First-principles data

Crystal, Space group, System, Theory, Remark, Volume per atom [Å³/atom], experimental value
AlInN2, "R3m, #160", under 8 GPa pressure, MACE-MPA-0 (machine-learned potential), -, 12, -
Sn3Al, P-6m2, -, SevenNet-l3i5 (machine-learned potential), doubtful: it relaxed to a cell whose proportions differ from the given one's by over 8%, 25, -
N2TiZr, "P4/mmm, #123", +1.5% (100) biaxial strain, PBE, -, 11, -
WMoSe2Te2, P-6m2, +1.5% biaxial strain in the (0001) plane, r2SCAN+D3(BJ), -, 23, -
Sc2Ta2Al3GaSi4, C2, -, PBE, -, 17, -
O2Ti, "P3_121, #152", -, PET-OMAD-S (machine-learned potential), doubtful, 20, O2Ti (P42/mnm): volume 10.38 Å³/atom (diffraction)
Ge3Si2Sn5, "Cm, #8", +1% (001) biaxial strain, PBE, -, 29, -
Ba2HfO6Pb, "P4/mmm, #123", -, SevenNet-0 (machine-learned potential), -, 16, -
O6ReW, "P4/mmm, #123", -2.4% (001) biaxial strain, SevenNet-0 (machine-learned potential), -, 13, -
LaLuMgO4, "I4mm, #107", under 3 GPa pressure, PBEsol, -, 12, -
Ca3I8Sn, "P3m1, #156", +1% (0001) biaxial strain, LDA, -, 38, -
BaCaO6Ti2, "Amm2, #38", +2% (001) biaxial strain, rigid-ion Morse (force field), doubtful, 12, -
MoS4W, "P-6m2, #187", -, r2SCAN+rVV10, -, 18, -
NiAsSe, P213, at 4 GPa, PBE, -, 16, NiAsSe (P213) at ambient pressure: volume 16.66 Å³/atom (diffraction)
O6Pb2SnTi, "Fm-3m, #225", -, SevenNet-l3i5 (machine-learned potential), -, 13, -
CdTe, "P6_222, #180", -, PBEsol, doubtful, 30, CdTe (F-43m): volume 34.01 Å³/atom (diffraction)
BaSe3Zr, "P6_3/mmc, #194", -, PET-OMat-S (machine-learned potential), -, 29, -
MgO2Zn, "R3m, #160", +1.6% (0001) biaxial strain, PBEsol, -, 12, -
GaLiSe2, "Ibam, #72", -, PBE, -, 26, GaLiSe2 (Pna21): volume 22.98 Å³/atom (diffraction)
B1 ClCs, -, under 3 GPa pressure, PBEsol, -, 36, ClCs (Fm-3m) at ambient pressure: volume 43.24 Å³/atom (diffraction)
MgCd3Te4, P1, Cm order with 42% unlike pairs, PET-OMat-S (machine-learned potential), -, 36, -
Sr2HfTiO6, Amm2, +1.5% biaxial strain in the (100) plane, r2SCAN, -, 13, -
Al2LaLuO6, "P4/mmm, #123", -, PBE, -, 11, -
β-tin Ge, -, -, PET-OMAD-S (machine-learned potential), -, 18, Ge (Fd-3m): volume 22.63 Å³/atom (diffraction)
NbAs, P63mc, -, PET-MAD-S 1.6 (machine-learned potential), doubtful: it relaxed to a cell whose proportions differ from the given one's by over 8%, 22, NbAs (I41md): volume 17.39 Å³/atom (diffraction)
Ca, Im-3m, -, PET-OMAD-S (machine-learned potential), -, 40, "Ca (Fm-3m): volume 43.93 Å³/atom (298 K, diffraction)"
Cd2SSe, "Pm, #6", "ε_[100] = -1%, uniaxial", PBEsol, -, 26, -
GaInSe2, "R3m, #160", under 4 GPa pressure, rVV10, -, 25, -
Nb2ReS8W, "Pmm2, #25", -2% (001) biaxial strain, GFN1-xTB (tight binding), doubtful: it relaxed to a cell whose proportions differ from the given one's by over 8%, 16, -
AuCdSb, "F-43m, #216", -, PBEsol, -, 23, -
OZn, -, +3% (0001) biaxial strain, PBEsol, -, 12, "unstrained OZn (P63mc): volume 11.90 Å³/atom (293 K, diffraction)"
ClMgPV, "P4/mmm, #123", -, PET-OMat-S (machine-learned potential), -, 18, -